Calculated properties

Crystal	Space group	Functional	Result	observed
cubic Sr2NiWO6	-	hybrid DFT (HSE06)	computed least direct gap 4.51 eV; computed band gap with spin-orbit coupling 4.43 eV	Sr2NiWO6 (I4/m): optical gap = 3.17 eV (from a Tauc plot for direct transitions, at room temperature, by diffuse reflectance, on a powder), band gap = 3.3 eV (powder, UV-vis diffuse reflectance)
Ca5Si2O8(CO3)	P21/c	hybrid DFT (HSE06)	computed least direct gap 6.42 eV; computed band gap with spin-orbit coupling 6.39 eV	-
monoclinic MnGa2MoO6	C2/c, no. 15	hybrid DFT (HSE06)	computed least direct gap 1.96 eV	-
orthorhombic SrYAuTeSe2	Cmcm, no. 63	hybrid DFT (HSE06)	computed least direct gap 1.57 eV; computed band gap with spin-orbit coupling 1.50 eV; computed least direct gap with spin-orbit coupling 1.50 eV	-
triclinic Tl4GeSiSe6	P1, no. 1	hybrid DFT (HSE06)	computed least direct gap 1.91 eV; computed band gap with spin-orbit coupling 1.68 eV; computed least direct gap with spin-orbit coupling 1.81 eV	-
BaAl4S7	Pmn21	hybrid DFT (HSE06)	computed least direct gap 4.36 eV; computed band gap with spin-orbit coupling 4.15 eV	-
trigonal Rb3Ag2ZnF9	P-3m1, no. 164	hybrid DFT (HSE06)	computed least direct gap 0.50 eV	-
trigonal KNaThCl6	P-31c, no. 163	r²SCAN+rVV10	computed least direct gap 5.35 eV; computed band gap with spin-orbit coupling 5.26 eV	-
orthorhombic Tl2InI3	Immm, no. 71	r²SCAN+rVV10	computed least direct gap 1.76 eV; computed band gap with spin-orbit coupling 1.53 eV	-
tetragonal Sr2NiMoO6	I4/m, no. 87	GW (G₀W₀@r²SCAN)	computed least direct gap 2.75 eV; quasiparticle weight at valence top 0.64; quasiparticle weight at conduction bottom 0.74	-
GdAlCO	R-3m	hybrid DFT (HSE06)	computed least direct gap 0.80 eV	-
CsMo3O8	P-3m1	r²SCAN+U	computed least direct gap 2.59 eV	-